Computed values

DFT-HSE06 run on weberite calcium pyroantimonate finished: calculated smallest direct gap = 4.08 eV, calculated band gap with SOC = 3.79 eV [measured: band gap = 4.5 eV (orthorhombic, powder, UV-vis diffuse reflectance)]
DFT-HSE06 run on pre-perovskite lead(II) titanate finished: calculated smallest direct gap = 3.61 eV, calculated band gap with SOC = 3.56 eV, calculated density = 6.80 g cm⁻³, formation energy ΔEcp relative to the most competing phases = -18 meV atom⁻¹ [measured: PbTiO3 (macedonite, tetragonal perovskite, P4mm): density = 7.82 g/cm³]
DFT-HSE06 run on monoclinic HgGeS (P2_1/m) finished: calculated smallest direct gap = 1.57 eV, calculated band gap with SOC = 0.42 eV
DFT-HSE06 run on rhombohedral holmium scandium oxide Ho3ScO6 (R-3) (remark: 4f levels left out) finished: calculated smallest direct gap = 6.09 eV
DFT-HSE06 run on tetragonal Mg2OSe (P4/nmm) finished: calculated smallest direct gap = 3.87 eV
DFT-HSE06 run on 2H-moly disulfide finished: calculated smallest direct gap = 2.08 eV
DFT-HSE06 run on tetragonal Bi2OSe2 (P4/nmm) finished: calculated smallest direct gap = 1.16 eV, calculated band gap with SOC = 0.51 eV
DFT-HSE06 run on YInSe2 (R-3m) finished: calculated smallest direct gap = 2.10 eV, calculated band gap with SOC = 1.22 eV
r2SCAN+rVV10 run on 2H-stannic sulfide (P-3m1) finished: calculated smallest direct gap = 2.20 eV [measured: smallest direct gap = 2.88 eV (CdI2 type, single crystal, forbidden direct transitions, optical absorption)]
DFT-HSE06 run on orthorhombic calcium bismuth oxide CaBi4O9 (Cmc2_1) finished: calculated smallest direct gap = 1.17 eV, calculated band gap with SOC = 1.10 eV
DFT-HSE06 run on Sr3Al2As4 (C2/c) finished: calculated smallest direct gap = 1.78 eV, calculated band gap with SOC = 1.74 eV
HSE06+D3 run on CuCdGaS3 (Cm) finished: calculated smallest direct gap = 1.55 eV, calculated band gap with SOC = 1.55 eV, calculated density = 4.70 g cm⁻³, formation energy ΔEcp relative to the most competing phases = 28 meV atom⁻¹
DFT-HSE06 run on triclinic CaAsP2 (P-1) finished: calculated smallest direct gap = 0.44 eV, calculated band gap with SOC = 0.44 eV, calculated density = 3.46 g cm⁻³, formation energy ΔEcp relative to the most competing phases = 11 meV atom⁻¹
DFT-HSE06 run on KZnSb (P63/mmc) finished: calculated smallest direct gap = 1.25 eV, calculated density = 3.94 g cm⁻³, formation energy ΔEcp relative to the most competing phases = -105 meV atom⁻¹
DFT-HSE06 run on cubic gadolinium indium oxide Gd3InO6 (Ia-3) finished: calculated smallest direct gap = 3.71 eV, calculated band gap with SOC = 3.62 eV
DFT-HSE06 run on cubic RhAsPo (P2_13) finished: calculated smallest direct gap = 0.93 eV